Computed values

PBEsol run on chromium monosilicide (P213) finished: average volume per atom = 11.8 Å^3/atom; vs observed: volume 12.33 Å³/atom (diffraction)
PBEsol run on magnesium cadmium zinc oxide (MgCd2Zn3O6) (R3) finished: average volume per atom = 13.1 Å^3/atom
PBE run on ordered W0.75Mo0.25 (Immm) finished: average volume per atom = 16.1 Å^3/atom
WC run on ordered Mg0.25Zn0.75O (Pm) finished: average volume per atom = 11.9 Å^3/atom
PET-MAD-S 1.6+D3(BJ) (machine-learned potential) run on cubic BaF2 (Fm-3m) finished: average volume per atom = 19.6 Å^3/atom; vs observed: volume 19.86 Å³/atom (diffraction)
PBE run on MgGeTi2O6 (R3) finished: average volume per atom = 11.3 Å^3/atom
PBE+D3(BJ) run on ReSTe (R3m) finished: average volume per atom = 19.8 Å^3/atom; vs observed: ReSTe (F-43m): volume 21.11 Å³/atom (296 K, diffraction)
LDA run on ordered Cs1.5Rb1.5AuGe4 (Pmm2) finished: average volume per atom = 32.0 Å^3/atom
PBE run on Ga3SbAs2 (P3m1) finished: average volume per atom = 26.0 Å^3/atom
PBEsol run on hafnium silicate (I41md) finished: average volume per atom = 10.1 Å^3/atom; vs observed: HfSiO4 (I41/amd): volume 10.73 Å³/atom (diffraction)
PBEsol run on Al4PAs2Sb (P-42m) finished: average volume per atom = 24.1 Å^3/atom
MACE-MPA-0 (machine-learned potential) run on tantalum nitride (P-62m) finished: average volume per atom = 11.2 Å^3/atom; vs observed: volume 11.34 Å³/atom (diffraction)
vdW-DF-C09 run on Ge2Al2S5 (P-3m1) finished: average volume per atom = 19.0 Å^3/atom
PBEsol run on MoWO6 (P4mm) finished: average volume per atom = 14.0 Å^3/atom
CHGNet 0.3.0 (machine-learned potential) run on manganese bismuth iron oxide (MnBiFe2O6) (R3) (remark: not the ground state) finished: average volume per atom = 12.0 Å^3/atom
MACE-MPA-0 (machine-learned potential) run on Cr (Im-3m) finished: average volume per atom = 11.8 Å^3/atom; vs observed: volume 11.99 Å³/atom (diffraction)
Stillinger-Weber (force field) run on ZnCdSSe (I212121) finished: average volume per atom = 23.7 Å^3/atom
PET-MAD-S 1.6 (machine-learned potential) run on tantalum digermanide (P6222) finished: average volume per atom = 15.9 Å^3/atom; vs observed: volume 15.79 Å³/atom (diffraction)
SevenNet-l3i5 (machine-learned potential) run on Fe-Pt-Co-Ni compound Fe2Pt8CoNi5 (I-42m) finished: average volume per atom = 13.3 Å^3/atom
PET-OMAD-S (machine-learned potential) run on α-V2O5 (Pmmn) finished: average volume per atom = 12.8 Å^3/atom; vs observed: volume 12.91 Å³/atom (diffraction)
PBE run on barium platinum antimonide (BaPtSb) (P-6m2) finished: average volume per atom = 30.4 Å^3/atom
PBE+D3(BJ) run on CdI2-type platinum diselenide finished: average volume per atom = 19.8 Å^3/atom; vs observed: volume 20.18 Å³/atom (diffraction)
r2SCAN run on SnSiO4 (Cmmm) finished: average volume per atom = 9.8 Å^3/atom
PET-OMat-S (machine-learned potential) run on manganese cadmium vanadium oxide (MnCdV2O7) (C2) finished: average volume per atom = 14.2 Å^3/atom
PET-MAD-S 1.6 (machine-learned potential) run on ordered GaAs0.5Sb0.5 (R3m) finished: average volume per atom = 25.8 Å^3/atom
PBE run on KYC4 (C2/m) finished: average volume per atom = 18.3 Å^3/atom
r2SCAN run on AuIn (Pm) finished: average volume per atom = 21.7 Å^3/atom
PBEsol run on ordered Hf0.5Ti0.5MoO4 (P2/m) finished: average volume per atom = 11.3 Å^3/atom
PBEsol+D3 run on lanthanum gold oxide (LaAuO2) (R-3m) finished: average volume per atom = 18.9 Å^3/atom
PBE+D4 run on ordered BaTe0.75Se0.25 (Pm-3m) finished: average volume per atom = 40.9 Å^3/atom
MACE-MPA-0 (machine-learned potential) run on Ni-Ag-Cu compound NiAgCu2 (I-4m2) finished: average volume per atom = 13.2 Å^3/atom
LDA run on tin lead sulfide (Sn3PbS4) (Pm-3m) finished: average volume per atom = 23.4 Å^3/atom